Simulation summary

According to phonons alone in r2SCAN, at 300 K, the actinium nickel germanide AcNiGe3 [I4mm] has a mean free path of electrons at 300 K in r2SCAN of 14.4 nm. According to r2SCAN, the potassium rhodium germanide K3RhGe [P4/nmm] has a width of the clear window above the lowest plasmon of 4.17 eV, a width of the hyperbolic range of photon energy of 0.00 eV, a chroma C* of 5, a lightness L* of 69, a redness a* of -2 and a yellowness b* of 4. According to r2SCAN, ScRh3Ir2 intermetallic [P-3m1] has a density of 14.05 g/cm³, a cohesive energy of 6.23 eV/atom and a states at Fermi level of 0.794 per eV per atom. According to r2SCAN, Pb2ZnTeO6 [R3m] has an energy of formation of -1.30 eV per atom. Experiment gives TbPO4 (I41/amd) a volume of 12.13 Å³/atom (diffraction). At the r2SCAN level, TbPO4 [Cmcm] shows a volume of 12.2 Å³ per atom. At the r2SCAN+rVV10 level, TlLaGeCl6 [P3] shows a volume of 25.6 Å³ per atom. At the r2SCAN level, the lithium iron oxide Li3Fe2O5 [Immm] shows a density of 4.21 g/cm³, a cohesive energy of 4.68 eV/atom and a states at Fermi level of 0.11 per eV per atom. In experiments on BaAl2Si2O8 (phase not stated), the formation enthalpy is -4222.1 kJ/mol (298 K). At the r2SCAN level, BaAl2Si2O8 [R-3] shows an energy of formation of -3.22 eV per atom.